Simulation summary

Task: estimate the SevenNet-0 (machine-learned potential) result for GaAgU (No. 194).
Answer: average volume per atom 20 A^3/atom

Task: estimate the PET-OMat-S+D3(BJ) (machine-learned potential) result for C20H16Br2 (P-1).
Answer: average volume per atom 10 A^3/atom
In experiments on C20H16Br2 (P-1), the volume is 10.60 Å³/atom (133 K, diffraction).

Task: estimate the r2SCAN+SOC result for HgAg3Ti4Zr4 (No. 107).
Answer: average volume per atom 19 A^3/atom

Q: What does HISS give for ZrHfSc6Mg4 (No. 139) (ε_biax = -2% in the (001) plane)?
A: The average volume per atom is 24 A^3/atom.

Q: What does PET-OMat-S (machine-learned potential) give for Mg4PtPd2Ag (R-3m)?
A: The average volume per atom is 17 A^3/atom.

Task: estimate the PBEsol result for Si (No. 12) (ε_biax = +2.4% in the (010) plane).
Answer: average volume per atom 22 A^3/atom
Experimentally, unstrained Si (Fd-3m) has a volume of 20.02 Å³/atom (diffraction).

Q: What does PET-MAD-S 1.6 (machine-learned potential) give for Mo3Al2C (P4132) (+1.6% uniaxial strain along [111])?
A: The average volume per atom is 13 A^3/atom.

Q: What does PET-OMat-S+D3(BJ) (machine-learned potential) give for C20H14S2 (No. 14) (at p = 4 GPa)?
A: The average volume per atom is 8 A^3/atom.
Experiment gives C20H14S2 (P21/c) at ambient pressure a volume of 10.11 Å³/atom (93 K, diffraction).

Q: What does rMS-RPBEl give for CuCoPtSc (No. 47)?
A: The average volume per atom is 14 A^3/atom.

Q: What does PBEsol give for WTaS5 (No. 15)?
A: The average volume per atom is 21 A^3/atom.

Q: What does r2SCAN give for VAu2Ag6 (C2/m) (remark: not the ground state)?
A: The average volume per atom is 17 A^3/atom.

Task: estimate the HSE06+D3 result for NOCl (No. 62) (at p = 1 GPa).
Answer: average volume per atom 18 A^3/atom

Q: What does r2SCAN give for ZnAg2SiO4 (No. 7)?
A: The average volume per atom is 13 A^3/atom.
In the lab, it shows a volume of 12.98 Å³/atom (diffraction).

Q: What does MACE-MPA-0 (machine-learned potential) give for AlIn3NAs3 (No. 160)?
A: The average volume per atom is 24 A^3/atom.

Q: What does HSE06 give for alpha-ThSi2-type LaSi2?
A: The average volume per atom is 22 A^3/atom.

Q: What does PET-OMat-S (machine-learned potential) give for Sr2La2ZnW2O12 (R-3m)?
A: The average volume per atom is 13 A^3/atom.